Calculated properties

In the lab, CdTe (F-43m) shows a refractive index of 2.69 (at 5000 nm). DFT-LDA gives zinc-blende CdTe (remark: of the electrons alone, at long wavelengths) a refractive index of 3.05 and a birefringence of 0.000.
r²SCAN+D3 gives alpha-NbO2 (space group I41/a) (remark: of the electrons alone, at long wavelengths) a refractive index of 3.14 and a birefringence of 0.0443.
In experiments on MgTa2O6 (P42/mnm), the refractive index is 2.18 (along c, direct focusing in a polarizing microscope). HSEsol predicts that trirutile MgTa2O6 (remark: of the electrons alone, at long wavelengths) has a refractive index of 2.10 and a birefringence of 0.0907.
Measurements on TlBr (Pm-3m) find a refractive index of 2.271 (high-frequency electronic limit, n infinity). RPBE predicts that CsCl-type TlBr (remark: of the electrons alone, at long wavelengths) has a refractive index of 2.22 and a birefringence of 0.000.
Experiment gives LiBr (Fm-3m) a refractive index of 1.784 (NaCl type, at 589 nm, 291 K). revPBE+D3 predicts that rock-salt LiBr (space group Fm-3m) (remark: of the electrons alone, at long wavelengths) has a refractive index of 1.88 and a birefringence of 0.000.
When LiGaO2 (Pna21) is measured, the refractive index is 1.6955 (single crystal, at 2600 nm, least principal value). GGA-PBEsol predicts that LiGaO2 (space group Pna21) (with r2SCAN cell and atomic positions) (remark: on the structure from r²SCAN, of the electrons alone, at long wavelengths) has a refractive index of 1.83 and a birefringence of 0.0365.
BLYP gives BaLa2ZnO5 (space group I4/mcm) (remark: of the electrons alone, at long wavelengths) a refractive index of 2.15 and a birefringence of 0.0220.
In experiments on LiFePO4 (Pnma), the refractive index is 1.7 (triphylite, at 589 nm, middle principal value) and the size of the birefringence is 0.008 (triphylite). PBE+D3 gives triphylite (LiFePO4) (remark: D3 may have made this false; of the electrons alone, at long wavelengths) a refractive index of 1.96 and a birefringence of 0.132.
revPBE predicts that Ba5Ta4O15 (space group P-3m1) (remark: of the electrons alone, at long wavelengths) has a refractive index of 2.15 and a birefringence of 0.123.
BLYP gives GdFeO3 (space group Pnma) (remark: of the electrons alone, at long wavelengths) a refractive index of 3.43 and a birefringence of 0.165.
Measurements on ZnTe (F-43m) find a refractive index of 2.79 (at 1064 nm). GGA-PBEsol predicts that sphalerite ZnTe (remark: of the electrons alone, at long wavelengths) has a refractive index of 3.01 and a birefringence of 0.000.
In the lab, SnO2 (P42/mnm) shows a refractive index of 1.997 (at 589 nm) and a size of the birefringence of 0.096 (cassiterite (tetragonal)). GGA-PBEsol gives tetragonal rutile SnO2 (remark: of the electrons alone, at long wavelengths) a refractive index of 2.17 and a birefringence of 0.0701.
r²SCAN0 gives CTGS (Ca3Ga3TaSi2O14) (remark: of the electrons alone, at long wavelengths) a refractive index of 1.74 and a birefringence of 0.0543.
r²SCAN gives Ag2Mo2O7 (space group P-1) (crystal structure from r2SCAN with D4 dispersion) (remark: of the electrons alone, at long wavelengths) a refractive index of 2.37 and a birefringence of 0.251.
Measurements on CaCO3 (Pnma) find a refractive index of 1.63 (aragonite, at 589 nm, mean of principal indices) and a size of the birefringence of 0.15 (aragonite, single crystal, at 589 nm). r²SCAN with independent particles and HSE06's gap, at 589 nm predicts that aragonite CaCO3 (with r2SCAN cell and atomic positions) has a refractive index of 1.68 and a birefringence of 0.183.
In the lab, SiC (F-43m) shows a refractive index of 2.647 (β, at 589 nm). In the lab, SiC (6-layer polytype, P63mc) shows a size of the birefringence of 0.043 (at 589 nm, Thibault's sodium-light value). r²SCANh gives 3C-SiC (remark: of the electrons alone, at long wavelengths) a refractive index of 2.51 and a birefringence of 0.000.
HSEsol gives (NH4)6Sb4(SO4)3F12 (space group P3) (remark: of the electrons alone, at long wavelengths) a refractive index of 1.56 and a birefringence of 0.0119.
When ZnO (P63mc) is measured, the refractive index is 2 (wurtzite, 300 K) and the size of the birefringence is 0.016 (zincite, at 589 nm, natural crystal, 99.63% ZnO). r²SCAN with independent particles and r²SCAN's gap predicts that wurtzite ZnO (with r2SCAN cell and atomic positions) (remark: at long wavelengths) has a refractive index of 2.09 and a birefringence of 0.0104.
Measurements on Na2MoO4 (Fd-3m) find a refractive index of 1.714. GGA-PBE predicts that Na2MoO4 (space group Fd-3m) (remark: of the electrons alone, at long wavelengths) has a refractive index of 1.69 and a birefringence of 0.000.
In the lab, In2O3 (Ia-3) shows a refractive index of 2.08 (cubic, Tl2O3 type, at 589.3 nm). B3LYP gives bixbyite In2O3 (space group Ia-3) (remark: of the electrons alone, at long wavelengths) a refractive index of 2.04 and a birefringence of 0.000.
As measured, CdS (P63mc) has a refractive index of 2.5 (visible spectrum) and a size of the birefringence of 0.017 (single crystal, at 1400 nm). revPBE predicts that greenockite (CdS) (remark: of the electrons alone, at long wavelengths) has a refractive index of 2.44 and a birefringence of 0.0150.
BLYP gives La2MgTiO6 (space group P21/c) (remark: of the electrons alone, at long wavelengths) a refractive index of 2.25 and a birefringence of 0.0341.
HSE gives NiWO4 (space group P2/c) (remark: of the electrons alone, at long wavelengths) a refractive index of 2.21 and a birefringence of 0.121.
Measurements on SnS (Pnma) find a refractive index of 3.6 (single crystal, doped, infrared reflectivity). r²SCAN0 gives α-SnS (space group Pnma) (remark: of the electrons alone, at long wavelengths) a refractive index of 3.06 and a birefringence of 0.204.
Measurements on CdP2 (P43212) find a refractive index of 3.422 (single crystal, at 632.8 nm, in the basal plane, 293 K). revPBE+D3 gives tetragonal CdP2 (remark: of the electrons alone, at long wavelengths) a refractive index of 3.11 and a birefringence of 0.0802.
PBE0 gives double perovskite Ba2YbTaO6 (remark: of the electrons alone, at long wavelengths) a refractive index of 2.02 and a birefringence of 0.000.
In the lab, YFeO3 (Pnma) shows a size of the birefringence of 0.034 (single crystal, n_a - n_b, light along c, wavelengths 1100-1800 nm; later compensator data somewhat smaller, polarization rotation spectrum). revPBE predicts that orthorhombic YFeO3 (remark: of the electrons alone, at long wavelengths) has a refractive index of 3.20 and a birefringence of 0.166.
In the lab, AlAs (F-43m) shows a refractive index of 3.18 (near the band-gap wavelength). r²SCAN with independent particles and HSE06's gap, at 589 nm gives zinc-blende AlAs (space group F-43m) (with r2SCAN cell and atomic positions) a refractive index of 3.09 and a birefringence of 0.000.
BLYP gives InBr (space group Cmcm) (remark: it relaxed far from the starting structure; of the electrons alone, at long wavelengths) a refractive index of 1.67 and a birefringence of 0.458.
revPBE+D3 gives NaV2O5 (space group Pmmn) (remark: of the electrons alone, at long wavelengths) a refractive index of 2.72 and a birefringence of 1.34.
Measurements on C (Fd-3m) find a refractive index of 2.418 (at 589 nm). Measurements on C (graphite, P63/mmc) find a size of the birefringence of 0.5 (single crystal). DFT-LDA predicts that cubic diamond (C) (remark: of the electrons alone, at long wavelengths) has a refractive index of 2.40 and a birefringence of 0.000.
When ZnSiAs2 (I-42d) is measured, the refractive index is 3.1 (experimental value quoted from a compilation). HSE gives chalcopyrite ZnSiAs2 (with r2SCAN cell and atomic positions) (remark: on the structure from r²SCAN, of the electrons alone, at long wavelengths) a refractive index of 3.20 and a birefringence of 0.0287.